First-principles data

Sc2InGaO6 (space group R3), -2.25% biaxial strain in the (10-10) plane by PBE → mean electron mass 0.44 m_e
CdZnCl₄, two-dimensional (2D) nanosheet, in-plane strain: +1%, biaxial by PBE → ionization energy 8.0 eV
Ti₂MoNi (space group No. 123) by MACE-MPA-0 (machine-learned potential) → elastic constant C44 35.47 GPa, Poisson's ratio (Hill average) 0.360, longitudinal speed of sound in a polycrystal 5.268 km/s, transverse speed of sound in a polycrystal 2.467 km/s, elastic Debye temperature 336.5 K
Ge₃Si₅ (space group No. 38), under uniaxial strain of -0.8% in the [010] direction by GFN1-xTB (tight binding) → energy relative to the unstrained cell 0.523 meV/atom, uniaxial stress, positive in tension -0.906 GPa
Ge₃SiO₈ (space group No. 148), (0001) biaxial strain, ε = -2.4% by rigid-ion Morse (force field) → volume 8 Å³/atom
In₈SeSTe₆ (space group No. 35) by LDA (remark: doubtful: it includes the strain energy of another functional's geometry) → energy of formation -0.3 eV/atom
HfWSi (space group No. 156) by PBEsol → volume 17 Å³/atom
HfMoZr₂S₈ (space group No. 12) by MACE-MPA-0 (machine-learned potential) → shear modulus (Hill average) 19.63 GPa, Young's modulus (Hill average) 49.75 GPa, Poisson's ratio (Hill average) 0.267, longitudinal speed of sound in a polycrystal 3.735 km/s, transverse speed of sound in a polycrystal 2.105 km/s, elastic Debye temperature 247.8 K
Sc2BC2 (space group I4/mmm) by revTPSS → density of states within about 0.2 eV of the Fermi level 0.367 states/eV per atom
YAlGa₂N₄ (space group No. 160) by PBEsol → calculated band gap 0.8 eV
Er₃Fe₂Ge₃ (space group No. 63) by PBE → volume 19 Å³/atom
tungsten phosphide (WP) (space group No. 187) by PBE → volume 15 Å³/atom; vs experiment: WP (Pnma): volume 14.39 Å³/atom (diffraction)
MnFe3PdNi3 (space group P4mm) by PBE → largest spin moment on one atom 3.476 μB
GaB₄N₃As₂ (space group No. 160) by PBEsol → density of states within about 0.2 eV of the Fermi level 0.053 states/eV per atom
Ga₂NP (space group No. 156) by PBE → density 4.742 g/cm³, mean distance to the nearest neighbour 2.090 Å, lattice constant a 3.554 Å, lattice constant c 5.903 Å, mean distance from the Ga site to its first shell of neighbours 2.089 Å
tausonite (STO), relaxed from Pm-3m by RPBE (remark: doubtful: it includes the strain energy of another functional's geometry) → energy relative to the P4mm structure -0.12 meV/atom
ScSbSe₂Te, two-dimensional (2D) nanosheet, in-plane strain: +1%, biaxial by PW91 → calculated smallest direct gap 1.292 eV
hafnium monosilicide (HfSi) (space group No. 65), with the lattice vectors of TiSi by PBEsol → mean distance to the nearest neighbour 2.624 Å, mean distance from the Hf site to its 12 nearest neighbours 2.722 Å
Fe₃Co₅ (space group No. 25), (010) biaxial strain, ε = +0.8% by PBEsol (remark: doubtful) → lattice constant a 2.457 Å, lattice constant b 7.829 Å, lattice constant c 4.258 Å, density 9.369 g/cm³, mean distance to the nearest neighbour 2.407 Å, shortest distance from Co to its first shell of neighbours 2.397 Å
LaBiS₂Cl₂ (space group No. 160), under 6 GPa by MACE-MPA-0+D3(BJ) (machine-learned potential) → volume 24 Å³/atom
tetragonal SRO (space group No. 140) by PBE → density of states within about 0.2 eV of the Fermi level 0.436 states/eV per atom, spin polarisation near the Fermi level -36.42 %, largest spin moment on one atom 1.029 μB; vs experiment: SrRuO3 (Pnma): ordered moment 1.4 μB (for Ru, neutron powder diffraction)
sodium yttrium fluoride (NaYF₄) (space group No. 166), under uniaxial strain of +1% in the [0001] direction by PBE → lattice constant a 3.937 Å, lattice constant c 19.34 Å, density 3.606 g/cm³, mean distance to the nearest neighbour 2.274 Å, shortest distance from Y to its first shell of neighbours 2.156 Å, longest distance from Y to its first shell of neighbours 2.332 Å; vs experiment: unstrained NaYF4 (β, fluorite structure, Fm-3m): density 3.87 g/cm³ (298 K)
SiO2 (space group P6222) by r²SCAN → energy relative to the P6522 structure -10.14 meV/atom
WPt₂O₆, two-dimensional (2D) nanosheet by RPBE → density of states within about 0.2 eV of the Fermi level 0.830 states/eV per atom